Calculated properties

- Nb₂C (space group P3̄m1, No. 164): r²SCAN phonon-limited in-plane resistivity ρ_ab at 300 K 24.51 μΩ cm, ρ_c (phonon-limited, 300 K) 20.34 μΩ cm, dimensionless electron–phonon coupling λ_el-ph 0.206, mean free path of electrons at 300 K 13.00 nm; vs observed: Nb2C (hcp, P63/mmc): resistivity = 65 μΩ cm (298 K)
- TaV₂ Laves phase (space group Fd3̄m, No. 227), biaxial ε_∥ = +3%, (001) plane: r²SCAN phonon-limited in-plane resistivity ρ_ab at 300 K 108.2 μΩ cm, ρ_c (phonon-limited, 300 K) 82.95 μΩ cm, dimensionless electron–phonon coupling λ_el-ph 0.783, mean free path of electrons at 300 K 1.730 nm
- alpha-Mg: GGA-PBEsol phonon-limited in-plane resistivity ρ_ab at 300 K 3.992 μΩ cm, ρ_c (phonon-limited, 300 K) 3.335 μΩ cm, dimensionless electron–phonon coupling λ_el-ph 0.239, mean free path of electrons at 300 K 26.32 nm; vs observed: resistivity = 4.55 μΩ cm (in the basal plane, 293 K, critical evaluation of published data), resistivity = 3.85 μΩ cm (hcp, single crystal, along c, 293 K), electron–phonon coupling constant = 0.29 (hcp, tunnelling, proximity tunnel effect)
- TaW₂ (space group I4/mmm, No. 139): GGA-PBEsol phonon-limited in-plane resistivity ρ_ab at 300 K 3.358 μΩ cm, ρ_c (phonon-limited, 300 K) 4.011 μΩ cm, dimensionless electron–phonon coupling λ_el-ph 0.153, mean free path of electrons at 300 K 29.04 nm
- alpha-Ta₂C (space group P3̄m1, No. 164), 9 GPa: r²SCAN phonon-limited in-plane resistivity ρ_ab at 300 K 13.66 μΩ cm, ρ_c (phonon-limited, 300 K) 10.89 μΩ cm, dimensionless electron–phonon coupling λ_el-ph 0.187, mean free path of electrons at 300 K 19.37 nm; vs observed: Ta2C (P-3m1) at ambient pressure: resistivity = 49 μΩ cm (293 K)
- hcp Os, biaxial ε_∥ = -0.8%, (0001) plane: r²SCAN phonon-limited in-plane resistivity ρ_ab at 300 K 7.817 μΩ cm, ρ_c (phonon-limited, 300 K) 5.609 μΩ cm, dimensionless electron–phonon coupling λ_el-ph 0.429, mean free path of electrons at 300 K 8.706 nm; vs observed: unstrained Os (P63/mmc): resistivity = 9.52 μΩ cm (293 K, soft), electron–phonon coupling constant = 0.4; unstrained Os (hcp, P63/mmc): resistivity = 9.09 μΩ cm (295 K)
- AlB2-type NbB₂ (space group P6/mmm, No. 191): GGA-PBEsol (remark: doubtful) phonon-limited in-plane resistivity ρ_ab at 300 K 8.622 μΩ cm, ρ_c (phonon-limited, 300 K) 8.453 μΩ cm, dimensionless electron–phonon coupling λ_el-ph 0.688; vs observed: resistivity = 32 μΩ cm (AlB2 type, 298 K), resistivity = 32 μΩ cm (hexagonal), electron–phonon coupling constant = 0.36 (polycrystal, by McMillan's formula, McMillan formula from calorimetric Tc and Debye temperature)
- Rb (space group Im-3m), +1.6% biaxial strain in the (001) plane, other dimensions held: GGA-PBEsol phonon-limited in-plane resistivity ρ_ab at 300 K 15.99 μΩ cm, ρ_c (phonon-limited, 300 K) 16.61 μΩ cm, dimensionless electron–phonon coupling λ_el-ph 0.189, mean free path of electrons at 300 K 16.45 nm; vs observed: unstrained Rb (bcc, Im-3m): resistivity = 12.5 μΩ cm (293.15 K), resistivity = 13.1 μΩ cm (298 K)
- fcc Ir (space group Fm-3m), +3.6% uniaxial strain along [001]: GGA-PBEsol phonon-limited in-plane resistivity ρ_ab at 300 K 5.134 μΩ cm, ρ_c (phonon-limited, 300 K) 4.811 μΩ cm, dimensionless electron–phonon coupling λ_el-ph 0.443, mean free path of electrons at 300 K 7.956 nm; vs observed: unstrained Ir (Fm-3m): resistivity = 5.3 μΩ cm (298 K, near room temperature), resistivity = 5.3 μΩ cm (293 K), electron–phonon coupling constant = 0.34 (by McMillan's formula, from Tc and Debye temperature with mu* = 0.13)
- HfTaC₂ (space group P4/mmm, No. 123), superlattice with a 1 + 1 repeat: r²SCAN phonon-limited in-plane resistivity ρ_ab at 300 K 20.43 μΩ cm, ρ_c (phonon-limited, 300 K) 14.44 μΩ cm, dimensionless electron–phonon coupling λ_el-ph 0.663, mean free path of electrons at 300 K 6.053 nm
- tetragonal TiH₂, 7.5 GPa: r²SCAN phonon-limited in-plane resistivity ρ_ab at 300 K 18.46 μΩ cm, ρ_c (phonon-limited, 300 K) 17.01 μΩ cm, dimensionless electron–phonon coupling λ_el-ph 0.217, mean free path of electrons at 300 K 9.595 nm; vs observed: TiH2 (Fm-3m) at ambient pressure: resistivity = 71 μΩ cm (polycrystal, 298 K, AC impedance at 10 Hz)
- hexagonal NiSe: r²SCAN phonon-limited in-plane resistivity ρ_ab at 300 K 38.59 μΩ cm, ρ_c (phonon-limited, 300 K) 22.41 μΩ cm, dimensionless electron–phonon coupling λ_el-ph 0.798, mean free path of electrons at 300 K 3.806 nm